DFT results

Compound  Symmetry  Case  Functional  Remark  Result  experiment
cadmium cyanamide (CdCN$_2$)  R$\bar{3}$m, #166  Lu on the Cd site (LuCd), 1-in-13 replacement  HSE  -  computed largest E$_g$ near the Fermi energy 3.498 eV; computed ε(lowest unoccupied) − ε(highest occupied) 0.000 eV  -
InSiTe$_3$  -  atomically thin sheet  HSE  -  computed largest E$_g$ near the Fermi energy 1.525 eV; computed ε(lowest unoccupied) − ε(highest occupied) 1.525 eV  -
CuZnF$_5$  C2/c, #15  neutral F vacancy (VF) (site 3 of 3), 28-atom simulation cell  HSE  not the ground state; doubtful  computed largest E$_g$ near the Fermi energy 2.134 eV  -
NaMgSb  P4/nmm  Cu substituting for Mg, 1 in 8  GGA-PBEsol  -  computed largest E$_g$ near the Fermi energy 0.850 eV; computed ε(lowest unoccupied) − ε(highest occupied) 0.000 eV  -
In$_4$Al$_3$P$_6$As  R3m, #160  Hg on the In site (HgIn) (site 1 of 4), 1-in-12 replacement  HSE  -  computed largest E$_g$ near the Fermi energy 1.579 eV; computed ε(lowest unoccupied) − ε(highest occupied) 0.000 eV  -
K$_2$NaInP$_2$  C2/c, #15  neutral H at an interstitial site ($\mathrm{H_{i}}$), 24-atom simulation cell  GGA-PBEsol  -  computed largest E$_g$ near the Fermi energy 1.010 eV; computed ε(lowest unoccupied) − ε(highest occupied) 0.000 eV  -
Rb$_2$CaZn$_2$S$_4$  C2/m, #12  -  HSE  -  computed largest E$_g$ near the Fermi energy 3.444 eV; computed ε(lowest unoccupied) − ε(highest occupied) 3.444 eV  -
wurtzite BeO  P63mc  -  evGW0@r2SCAN  -  computed largest E$_g$ near the Fermi energy 10.81 eV; computed ε(lowest unoccupied) − ε(highest occupied) 10.81 eV  band gap = 10.6 eV
O1-NiO2  P-3m1  -  HSE06+D3(BJ)  -  computed largest E$_g$ near the Fermi energy 2.695 eV; computed ε(lowest unoccupied) − ε(highest occupied) 2.695 eV  -
Ca2AsH  Cmcm  -  PBEsol+D3(BJ)  -  computed largest E$_g$ near the Fermi energy 0.967 eV; computed ε(lowest unoccupied) − ε(highest occupied) 0.967 eV  -
hexagonal YGaO$_3$  P6$_3$cm, #185  -  DSH  -  computed largest E$_g$ near the Fermi energy 6.107 eV; computed ε(lowest unoccupied) − ε(highest occupied) 6.107 eV  -
Zn$_2$BiSbO$_6$  R$\bar{3}$, #148  -  HSE  -  computed largest E$_g$ near the Fermi energy 3.504 eV; computed ε(lowest unoccupied) − ε(highest occupied) 3.504 eV  -
antimony telluride (Sb$_2$Te$_3$)  -  S on the Te site (STe) (3-fold site) in a sheet, 1-in-36 replacement  GGA-PBEsol  -  computed largest E$_g$ near the Fermi energy 0.632 eV; computed ε(lowest unoccupied) − ε(highest occupied) 0.632 eV  -
lanthanum vanadate (LaVO$_4$)  I4$_1$/a, #88  neutral La vacancy ($\mathrm{Vac_{La}}$), 48-atom simulation cell  HSE  -  computed largest E$_g$ near the Fermi energy 2.661 eV; cell spin magnetic moment 3 Bohr magnetons; maximum local spin moment 0.633 Bohr magnetons  undoped LaVO4 (monoclinic monazite, P21/c): band gap = 3.5 eV (powder)
Ba2ZrSnO6  Fm-3m  -  evGW@r2SCAN  -  computed largest E$_g$ near the Fermi energy 6.561 eV; computed ε(lowest unoccupied) − ε(highest occupied) 6.561 eV  BaZr0.5Sn0.5O3 (alloy, Pm-3m): band gap = 4.2 eV (UV-vis diffuse reflectance at room temperature)
BiTeO$_4$  C2, #5  Sn on the Bi site (SnBi) (site 3 of 3), 1-in-4 replacement  rMS-RPBEl  -  computed largest E$_g$ near the Fermi energy 0.949 eV; computed ε(lowest unoccupied) − ε(highest occupied) 0.352 eV  -